Compound	Space group	Case	Method	Remark	Result	observed
SnCu	Cmcm	-	DFT (LDA)	-	volume 17 Å^3/atom	SnCu (P63/mmc): volume = 19.33 Å³/atom (diffraction)
K2FeGeTe4	I-42m	-0.5% uniaxial strain along [001]	DFT-HSE06	doubtful: the cell isn't fully relaxed	magnetic moment per atom 0.5 μB/atom	-
Ag2CdSnS2Se2	Fmm2	-	DFT-r2SCAN	-	frequency of the lowest Γ-point optical mode (negative values denote imaginary frequencies) 28.41 cm⁻¹	-
Ba2TaS2Se2	I4/mmm	-	DFT-PBEsol	without LO-TO splitting	ω_max(Γ) 389 cm⁻¹	-
AlGa2PO7	Cm	-	HSE06+BSE	-	refractive index n at 589 nm with electron-hole interaction 1.769	-
LiMgHgSb	F-43m	-	DFT-HSE06	-	volume 22 Å^3/atom	-
CaY2InO	P4/mmm	-	SevenNet-0 (machine-learned potential)	-	c44 30.93 GPa; Poisson's ratio (Hill) 0.296; longitudinal sound velocity vl (polycrystalline) 4.667 km s⁻¹; vt (polycrystal) 2.511 km s⁻¹; Debye temperature from elastic wave velocities 298.1 K	-
InAl2	C2/m	-	DFT-r2SCAN	-	electronic DOS in a window of about ±0.2 eV centered on the Fermi energy 0.404 states/eV per atom; average electron speed at the Fermi level 12.28 10⁵ m/s	-
LiAgTe	Cmme	-	DFT-PBEsol	-	computed direct gap Eg,dir 2.136 eV	-
Cu2ZnIn2Se5	Cm	-	DFT-r2SCAN	-	average of the 4 shortest interatomic distances from the Zn site 2.474 Å	-
LuWO4	Cmmm	-	DFT-r2SCAN	-	ΔEf -2.8 eV per atom	-
Mg6CuAg	I4/mmm	-	DFT-r2SCAN	-	volume 19 Å^3/atom	-
Cd2Sn2AsSb3	C2	-	DFT-PBEsol	without LO-TO splitting	ω_max(Γ) 205 cm⁻¹	-
MgCdSSe	R3m	-1.5% biaxial strain in the (0001) plane	DFT-r2SCAN	-	volume 25 Å^3/atom	-
Co2Si (dicobalt silicide)	Fm-3m	+1% biaxial strain in the (001) plane	DFT-HSE06	-	computed energy gap 0.0 eV	unstrained Co2Si (Pnma): band gap = 0 eV (metallic, no gap)
Fe2GaC	C2/m	-	DFT-HSE06	not the ground state	electronic DOS in a window of about ±0.2 eV centered on the Fermi energy 0.227 states/eV per atom; spin polarisation near the Fermi level -22.01 %; largest local magnetic moment (spin contribution) 1.798 μ_B	-